| Crystal | Symmetry | System | measured | Theory | Remark | Result |
|---|---|---|---|---|---|---|
| Li4AgNBr2 | R-3m | - | - | r2SCAN+D4 | - | calculated direct gap Eg,dir 0.943 eV |
| Sr2GeO4 | P21/c | - | - | r²SCAN | without LO-TO splitting | highest optical phonon frequency at Γ 800 cm⁻¹ |
| InNbHf2 | P4/mmm | - | - | vdW-DF-cx | - | N(E) within ~0.2 eV of EF 0.927 states/eV per atom |
| ZnCuAuZr | F-43m | - | - | HSEsol | without LO-TO splitting | highest optical phonon frequency at Γ 199 cm⁻¹ |
| CdGaAlSTeSe2 | P1 | - | - | r²SCAN | - | orientationally averaged electronic relative permittivity εr,∞ 6.149; mean long-wavelength refractive index 2.480 |
| GaYGe2 | P4/mmm | - | - | r²SCAN | - | N(E) within ~0.2 eV of EF 0.347 states/eV per atom; isotropically averaged Drude plasma energy 7.693 eV; ħω_p,ab 7.839 eV; Drude ħω_p (c-axis component) 7.392 eV; bulk resistivity × MFP, directional mean 9.458 10⁻¹⁶ Ω m²; (ρλ)_ab 9.203 10⁻¹⁶ Ω m² |
| ordered Zr0.5Ti0.5PdSi2 | P4mm | - | - | HSE | - | calculated energy band gap 0.0 eV |
| ordered Mg0.5Zn0.5SiSb2 | I-4 | - | - | HSE | - | hole effective mass (harmonic mean over directions) 0.163 m₀ |
| Ni2Ru3 | Cmmm | - | - | OFR2 | - | N(E) within ~0.2 eV of EF 1.296 states/eV per atom |
| TiGeO4 | I-4m2 | -3% (001) biaxial strain, out-of-plane dimension fixed | - | SCAN+rVV10 | - | calculated energy band gap 3.0 eV |
| Zr8CN | Fm-3m | - | - | GGA-PBEsol | - | bulk modulus B 140 GPa |
| Mo2VTiO6 | R3 | +1.2% equibiaxial strain in (0001) | - | HSE | doubtful | calculated energy band gap 1.2 eV |
| δ′-NbN | P63/mmc | - | volume = 10.55 Å³/atom (diffraction) | GGA-PBEsol | - | atomic volume 10 Å^3/atom |
| AgCu3Cs4 | Pmm2 | +2% equibiaxial strain in (001) | - | WC | - | calculated energy band gap 0.0 eV |
| ordered Hf0.2Zr0.8Se2 | P-3m1 | - | - | optB88-vdW | - | hole effective mass (harmonic mean over directions) 0.500 m₀ |
| InZnSr4 | P4/mmm | [001] axis strained by +2.4%, remaining dimensions unchanged | - | HSE | without LO-TO splitting | highest optical phonon frequency at Γ 109 cm⁻¹ |